ordered Zr0.5Ti0.5N in C2/m was studied in MACE-MPA-0 (machine-learned potential), where its volume equals 11.0 Å³ per atom.
A sheet of MoSe2 was studied in PBE+D3(BJ), where its electron affinity equals 3.74 eV.
Pb5SnS6 in C2/m was studied in r2SCAN meta-GGA, where its density equals 7.079 g/cm³, its mean distance to the nearest neighbour equals 2.949 Å, its lattice constant a equals 7.288 Å, its lattice constant b equals 12.62 Å, its lattice constant c equals 7.287 Å and its β of the conventional cell equals 109.5 °.
NiCoSi2Ge2 in R-3m (4 + 4 superlattice) was studied in MACE-MPA-0 (machine-learned potential), where its formation energy equals -0.29 eV per atom.
Within RPBE, Ni2CoFeMn in Pc (2 + 2 superlattice) (remark: doubtful: it includes the strain energy of another functional's geometry) is found to have a formation energy of 0.03 eV per atom.
A sheet of SnS2 (two layers, turned 180°, S over Sn) was studied in HSE06@PBE, where its calculated smallest direct gap equals 2.462 eV.
Within HSE06 hybrid DFT, a sheet of Bi2Te3 (two layers, parallel, Te over Bi) is found to have a calculated band gap of 1.05 eV.
Within DFT-LDA, Mo2Ti2CN3 in P3m1 (remark: doubtful) is found to have a net magnetic moment of 0.00 μB per atom.
CoNi3Fe3Mn in Amm2 (1 + 1 superlattice) was studied in DFT (PBEsol), where its formation energy equals 0.07 eV per atom.
Experimentally, Ag (Fm-3m) has a plasma energy of 9.17 eV (Drude fit to measured dielectric function). Within TPSS, Ag in Fm-3m is found to have a density of states within about 0.4 eV of the Fermi level of 0.272 states/eV per atom, a Drude plasma energy (mean over directions) of 8.975 eV and a resistivity times mean free path, ρλ (mean over directions) of 8.704 10⁻¹⁶ Ω m².
FeTeS in Pmn21 was studied in DFT (PBEsol), where its lattice constant a equals 3.615 Å, its lattice constant b equals 4.801 Å, its lattice constant c equals 5.783 Å, its density equals 7.131 g/cm³ and its mean distance to the nearest neighbour equals 2.332 Å.
In the lab, MgTe (F-43m) shows a band gap of 3.6 eV. Within GLLB-SC, rock-salt MgTe is found to have a calculated band gap of 1.80 eV.
Within SevenNet-l3i5 (machine-learned potential), WZrN2 in P-6m2 (4 + 4 superlattice) is found to have a volume of 11.5 Å³ per atom.
Within DFT (PBE), Ti2LaKO6 in Pmm2 (remark: doubtful) is found to have a mean electron effective mass of 0.63 electron masses.
CaC2-type BaO2 was studied in GW (G0W0 from PBE), where its calculated band gap equals 3.92 eV.
Within PBE0@PBE, a sheet of InGaSe2 (two layers, turned 180°, Se over a hollow) (remark: doubtful) is found to have an ionization potential of 6.38 eV.
Within DFT (PBE), L10 PdAg in P4/mmm (1 + 1 superlattice) is found to have a resistivity times mean free path, ρλ (along c) of 12.56 10⁻¹⁶ Ω m².
Within BLYP, chalcopyrite GaCuS2 (remark: doubtful: it includes the strain energy of another functional's geometry) is found to have a formation energy of -0.59 eV per atom.
Within r2SCAN meta-GGA, InBNSb in R3m is found to have a formation energy of 0.04 eV per atom.
Al10WNb in P312 (1 + 1 superlattice) was studied in LDA (VWN) (remark: doubtful), where its density of states within about 0.4 eV of the Fermi level equals 0.313 states/eV per atom.
Within DFT-LDA, a sheet of PtSe2 (two layers, parallel, Se over Se) is found to have an electron affinity of 4.74 eV.
Within PET-MAD-S 1.6 (machine-learned potential), ordered Zr0.5Ti0.5Ge in Amm2 is found to have a shear modulus (Hill average) of 38.64 GPa, a Young's modulus (Hill average) of 103.6 GPa and a highest zone-centre vibration of the computed cell of 266.3 cm⁻¹.
Within PBE+D3(BJ), ordered Hg0.5Mg0.25Zn0.25Se0.5Te0.5 in Pmm2 (2 + 2 superlattice) (remark: doubtful: it includes the strain energy of another functional's geometry) is found to have a formation energy of -0.40 eV per atom.
ordered Si0.5Ge0.5 in Pmma (2 + 2 superlattice) was studied in r2SCAN meta-GGA, where its mean distance from Si to its 4 nearest neighbours equals 2.385 Å.
A sheet of ordered In0.5Ga0.5S (two layers, turned 180°, S over a hollow) was studied in HSE06 hybrid DFT, where its calculated band gap equals 2.36 eV.
Within r2SCAN+D3(BJ)+SOC, a sheet of WSSe (remark: doubtful) is found to have an ionization potential of 4.99 eV.
Within optB86b-vdW, a sheet of HfSe2 (two layers, turned 180°, Se over Hf) is found to have an electron affinity of 5.72 eV.
Within PET-OMat-S+D3(BJ) (machine-learned potential), a sheet of GaSe (two layers, turned 180°, Se over a hollow) is found to have a binding energy of the two layers of 0.283 J/m².
Within DFT-LDA, Ni6MoSn in P21/m (2 + 2 superlattice) is found to have a density of states within about 0.4 eV of the Fermi level of 0.771 states/eV per atom.
Measurements on TlScS2 (P63/mmc) find a band gap of 1.51 eV (optical). TlScS2 in R-3m was studied in DFT (PBE), where its calculated band gap equals 0.84 eV.
Within MACE-MPA-0+D3(BJ) (machine-learned potential), a sheet of Sb2Te3 (two layers, parallel, Te over Te) is found to have a binding energy of the two layers of 0.277 J/m².
Within rSCAN, a sheet of HfSTe (two layers, turned 180°, Te over Te) is found to have a density of states within about 0.2 eV of the Fermi level of 0.155 states/eV per atom.